Calculated properties

| Crystal | Symmetry | Case | experiment | Theory | Remark | Result |
|---|---|---|---|---|---|---|
| MgSn2HgSe4 | Imma | Imma order with 46% unlike pairs | - | DFT (PBEsol) | - | density of states within about 0.4 eV of the Fermi level 0.220 states/eV per atom; energy relative to the P2/m order 0.213 meV/atom |
| rutile vanadium dioxide | No. 136 | [110] axis strained uniaxially by +0.75% | unstrained VO2 (P21/c): band gap 0.7 eV (300 K) | DFT-LDA | - | calculated band gap 0.00 eV |
| HfZr<sub>2</sub>VTe<sub>8</sub> | No. 10 | - | - | r²SCAN+rVV10 | - | volume 29.5 Å³/atom |
| Zr3MoC4 | I4/mmm | - | - | DFT-LDA | - | density of states within about 0.2 eV of the Fermi level 0.354 states/eV per atom |
| PdTeSe | Pmn21 | - | - | rSCAN | doubtful: it includes the strain energy of another functional's geometry | formation energy -0.28 eV/atom |
| Cr<sub>2</sub>B<sub>3</sub> | No. 63 | - | volume 8.10 Å³/atom (diffraction) | MACE-MPA-0 (machine-learned potential) | - | volume 7.8 Å³/atom |
| dry ice (carbon dioxide) | - | under 2 GPa | - | r²SCAN-L | - | calculated smallest direct gap 7.216 eV |
| alpha-boron oxide | - | [0001] axis strained uniaxially by -1.5% | - | DFT (PBEsol) | - | mean electron effective mass 1.64 m_e |
| CoIn<sub>2</sub>PbO<sub>6</sub> | No. 146 | - | - | DFT (PBEsol) | - | net magnetic moment 0.31 μB/atom |
| CrPt | No. 123 | [001] axis strained uniaxially by -1% | - | r2SCAN meta-GGA | - | volume 14.4 Å³/atom |
| Sb<sub>2</sub>GaP<sub>2</sub>As | No. 107 | - | - | DFT (PBEsol) | - | volume 21.4 Å³/atom |
| GaAl<sub>4</sub>N<sub>2</sub>As<sub>3</sub> | No. 160 | - | - | PET-OMat-S (machine-learned potential) | - | formation energy -0.36 eV/atom |
| LiCd<sub>2</sub>GaSe<sub>4</sub> | No. 121 | - | - | DFT (PBEsol) | - | volume 25.6 Å³/atom |
| MgGa<sub>2</sub>HfO<sub>6</sub> | No. 146 | [0001] axis strained uniaxially by +1.5% | - | r2SCAN meta-GGA | - | calculated smallest direct gap 4.290 eV |
| Ca<sub>3</sub>MgMo<sub>4</sub>O<sub>16</sub> | No. 5 | - | - | r2SCAN meta-GGA | - | volume 12.3 Å³/atom |
| Ga<sub>2</sub>AlB<sub>2</sub>N<sub>5</sub> | No. 160 | under 9 GPa | - | PET-OMat-S (machine-learned potential) | - | volume 8.8 Å³/atom |
| La2ScAlO6 | R-3 | - | - | r2SCAN meta-GGA | - | volume 12.1 Å³/atom |
| Zr<sub>8</sub>CuNiGa<sub>2</sub> | No. 89 | - | - | r2SCAN meta-GGA | doubtful: the cell is unstable against strain in DFT | elastic constant C11 158.4 GPa; elastic constant C12 108.0 GPa; elastic constant C13 88.38 GPa; elastic constant C33 140.6 GPa; elastic constant C44 33.47 GPa |
| ordered In<sub>0.625</sub>Ga<sub>0.375</sub>Sb | No. 12 | - | - | BEEF-vdW | doubtful: it includes the strain energy of another functional's geometry | formation energy 0.08 eV/atom |
| BeZnSe2 | P1 | - | - | HSE06 hybrid DFT | - | volume 19.9 Å³/atom |
| ordered PbS<sub>0.4</sub>Se<sub>0.2</sub>Te<sub>0.4</sub> | No. 107 | under 0.5 GPa | - | DFT-LDA | - | calculated band gap 0.53 eV |
| HfZr<sub>2</sub>NiSi<sub>4</sub> | No. 6 | ε<sub>biax</sub> = -2.25% in the (010) plane | - | r2SCAN meta-GGA | - | density of states within about 0.2 eV of the Fermi level 0.456 states/eV per atom; energy relative to the unstrained cell 9.718 meV/atom; mean in-plane stress, positive in tension -4.393 GPa |
| Cd3SiO | Imma | - | - | N12 | - | calculated band gap 0.00 eV |
| K2CrCl2Br2 | I4/mmm | - | - | DFT (PBEsol) | - | volume 27.5 Å³/atom |
| SbTe<sub>2</sub> | No. 12 | - | - | r2SCAN meta-GGA | - | volume 33.3 Å³/atom |
| SrMoO4 | I41/a | at 16 GPa | SrMoO4 (I41/a) at ambient pressure: volume 14.64 Å³/atom (298 K, diffraction) | DFT (PBEsol) | - | volume 12.3 Å³/atom |
| CsRbWO<sub>4</sub> | No. 82 | - | - | DFT (PBEsol) | - | formation energy -2.18 eV/atom |
| GaAl<sub>6</sub>Sb<sub>4</sub>As<sub>3</sub> | No. 160 | - | - | DFT (PBEsol) | doubtful: the gap is so narrow that the bands may be inverted | hole mass (harmonic mean over directions) 0.162 m_e |
| ordered Cd<sub>0.375</sub>Hg<sub>0.25</sub>Zn<sub>0.375</sub>S | No. 156 | [0001] axis strained uniaxially by -0.5% | - | HSE06 hybrid DFT | - | calculated band gap 1.63 eV |
| hexagonal perovskite barium nickelate | - | ε<sub>biax</sub> = -2% in the (11-20) plane | unstrained BaNiO3 (P63/mmc): volume 13.20 Å³/atom (diffraction) | DFT (PBEsol) | - | volume 12.6 Å³/atom |
| CrNiCo4Al2 | R-3m | - | - | r2SCAN meta-GGA | - | elastic constant C13 90.38 GPa; elastic constant C33 427.2 GPa; elastic constant C44 84.01 GPa; largest spin moment on one atom 1.595 μB; Poisson's ratio (Hill average) 0.290; longitudinal speed of sound in a polycrystal 6.735 km/s |
| Cu<sub>3</sub>As<sub>2</sub>O<sub>8</sub> | No. 2 | [100] axis strained uniaxially by -2.25% | - | PET-OMat-S (machine-learned potential) | not the ground state | energy relative to the unstrained cell 1.429 meV/atom; uniaxial stress, positive in tension -1.533 GPa |